| Formula | Symmetry | System | Functional | Remark | Result | lab value |
|---|---|---|---|---|---|---|
| SnGe<sub>3</sub>Te<sub>4</sub> | P3m1 | - | r2SCAN+rVV10 | - | calculated bandgap energy 0.00 eV | - |
| TiTaSi4 | F222 | - | PET-OMat-S (machine-learned potential) | - | heat of formation -0.52 eV/atom | - |
| zinc-blende aluminum arsenide | - | ε<sub>biax</sub> = +1.5% in the (110) plane | rSCAN | - | E<sub>strain</sub> 5.053 meV per atom; half-trace of the in-plane stress tensor (compression negative) 2.366 GPa | - |
| Ta2Co | I4/mcm | -3% biaxial strain in the (001) plane | BEEF-vdW | - | min. optical phonon freq. at Γ (imag. as negative) 106.8 cm^-1 | - |
| SnTi2S5Se | Cm | - | SCAN | doubtful: it includes the strain energy of another functional's geometry | heat of formation -1.10 eV/atom | - |
| SnPb2Si | R3m | - | HISS | - | cell volume per atom 33.1 A^3/atom | - |
| Ti2CO | R3m | - | MACE-MPA-0 (machine-learned potential) | without LO-TO splitting | highest phonon wavenumber at q = 0 (without LO–TO splitting) 534 cm^-1 | - |
| MgCdZn<sub>2</sub>Te<sub>4</sub> | R3m | - | DFT-r2SCAN | - | heat of formation -0.66 eV/atom | - |
| K<sub>2</sub>S<sub>2</sub>O<sub>5</sub> | P2<sub>1</sub>/m | ε<sub>biax</sub> = -0.75% in the (001) plane | HSE06+BSE | - | binding energy of the first direct exciton 2.064 eV; photon energy of the first optically allowed exciton resonance 2.892 eV; refractive index n at 589 nm with electron-hole interaction 1.728 | - |
| YVOSe<sub>2</sub> | C2/m | at a pressure of 5 GPa | DFT-PBEsol | - | magnetic moment 0.39 μB per atom | - |
| zinc-blende manganese telluride | - | - | DFT-PBEsol | not the ground state; without LO-TO splitting | highest phonon wavenumber at q = 0 (without LO–TO splitting) 189 cm^-1 | MnTe (F-43m): highest zone-centre phonon = 190 cm⁻¹ (film, 17 K, Raman scattering) |
| SrLa2Te2F4 | I4/mmm | - | GW (G₀W₀@HSE06) | - | calculated bandgap energy 2.04 eV | - |
| Li3AsO4 | I-42m | - | GAM | - | min. optical phonon freq. at Γ (imag. as negative) 243.7 cm^-1; average electronic part of the relative permittivity 2.718; orientationally averaged refractive index in the long-wavelength limit 1.649; double refraction (n<sub>e</sub> − n<sub>o</sub>) 0.011 | - |
| NbRuCu | P63/mmc | on the lattice of NbRuIr | DFT-PBEsol | - | mean distance to the closest neighbouring atom 2.594 Å; mean distance between the copper site and the 11 closest atoms 2.752 Å | - |
| K<sub>3</sub>NaN<sub>4</sub>Cl<sub>2</sub> | Cm | - | r2SCAN+SOC | - | average DOS within approximately ±0.2 eV of the Fermi level 0.524 states/eV per atom | - |
| Hf<sub>3</sub>Se<sub>4</sub>Te<sub>2</sub> | P-3m1 | - | HSE06+D3(BJ) | - | cell volume per atom 25.2 A^3/atom | - |